DFT results

FePd4Pt4 [No. 12], constrained to the FePd4Ni4 lattice; HSE06; electronic DOS in a window of about ±0.2 eV centered on the Fermi energy: 0.553 states/eV per atom; spin polarization ratio near the Fermi energy: -24.95 %; maximum local spin moment: 3.648 μB
TaTi3C4 [No. 221]; PBEsol; Poisson's ratio (Voigt–Reuss–Hill average): 0.213; speed of sound (longitudinal, polycrystalline): 8.618 km s⁻¹; polycrystalline shear wave velocity: 5.203 km s⁻¹; θD from the mean sound velocity: 790.0 K
AlGa [R-3m], -0.5% biaxial strain in the (0001) plane; PBEsol; electronic DOS in a window of about ±0.2 eV centered on the Fermi energy: 0.399 states/eV per atom; mean magnitude of the group velocity on the Fermi surface: 14.07 10⁵ m/s
CrB-type YGe; HISS; calculated electronic band gap: 0.0 eV; vs measured: band gap 0 eV (metallic, no gap)
V2MoO6 [No. 162], constrained to the Ta2MoO6 lattice; PBEsol (remark: doubtful: the average over energy may be far from the value at the Fermi level itself, and can even change the other way); electronic DOS in a window of about ±0.2 eV centered on the Fermi energy: 0.432 states/eV per atom
PuNi3 [No. 221]; HSE06 (remark: doubtful); magnetic moment per atom: 1.2 μB/atom
Sr2TeSe2 [No. 139], external pressure of 2 GPa; PBEsol; V/N: 28 Å^3/atom
YbCl2 [No. 58]; PBEsol; V/N: 26 Å^3/atom; vs measured: YbCl2 (Pbca): volume 25.61 Å³/atom (diffraction)